At the DFT-r2SCAN level, Hf4Al3 (space group P6/mmm) shows an a-axis lattice constant of 5.325 Å, a unit-cell parameter c of 5.404 Å, a ρ_calc of 9.946 g/cm^3, a nearest-neighbor distance averaged over all atoms of 2.761 Å, a distance from hafnium to the closest atom in its first coordination shell of 2.596 Å and a longest Hf bond length in the first coordination shell of 3.337 Å. Experiment gives it a = 5.334, c = 5.429 Å (powder) and a density of 9.844 g/cm³ (X-ray). At the DFT-PBEsol level, Be3Zn3Se5Te (space group P3m1) shows a theoretical minimum direct energy gap of 0.875 eV. At the DFT-PBEsol level, Hg3ZnS2Te2 (space group P3m1) shows a bulk modulus B0 of 51 GPa. At the DFT-r2SCAN level, zinc-blende HgTe (-3% (110) biaxial strain) shows a ρ_calc of 7.905 g/cm^3, a nearest-neighbor distance averaged over all atoms of 2.816 Å, a distance from tellurium to the closest atom in its first coordination shell of 2.816 Å, a longest Te bond length in the first coordination shell of 2.829 Å and a perpendicular strain ε⊥ along the (110) normal of 2.913 %. Measurements on unstrained HgTe (F-43m) find a density of 8.17 g/cm³. At the r2SCAN+D3(BJ) level, C16H20S2 (space group P-1) (under an applied pressure of 2 GPa) shows a longest H bond length in the first coordination shell of 1.092 Å and a volumetric strain of -10.96 %. According to DFT-HSE06, Ga8As7Sb (space group R3) (on the lattice of In8As7Sb) (remark: doubtful: the k-points may have missed a band edge, or a crossing of bands) has a theoretical bandgap of 0.30 eV. At the DFT-r2SCAN level, MAX-phase V2GaC ((10-10)-plane biaxial strain: +2.4%, cell clamped out of plane) shows a nearest-neighbor distance averaged over all atoms of 2.201 Å, a distance from vanadium to the closest atom in its first coordination shell of 2.016 Å and a longest V bond length in the first coordination shell of 2.036 Å. According to DFT-HSE06, KNaCdSnS4 (space group I-4) ([100]–[001] shear strain: +1.5%) has a theoretical minimum direct energy gap of 3.104 eV, a harmonic mean of the directional hole effective masses of 0.975 m₀, a strain-induced change in total energy of -0.517 meV/atom and a shear stress of 0.223 GPa. At the DFT-r2SCAN level, NbW3Mo (space group Fmm2) (under an applied pressure of 6 GPa) shows a mean density of states in a window of roughly ±0.2 eV centred on EF of 0.410 states/eV per atom. At the DFT (LDA) level, Sc2MnMoO6 (space group R3) (remark: doubtful: the run may have ended in a false, metastable or unconverged electronic or spin state) shows a mean density of states in a window of roughly ±0.2 eV centred on EF of 0.763 states/eV per atom, a spin polarisation in the vicinity of the Fermi level of 5.46 % and a highest spin moment of any atom of 4.072 μB. At the DFT-r2SCAN level, HfIn2F8 (space group C2/m) shows a V/N of 17.3 Å³ per atom. At the RPA@r2SCAN level, Sc2FeAl4Si2 (space group I4/mmm) shows a formation energy per atom of -0.47 eV/atom.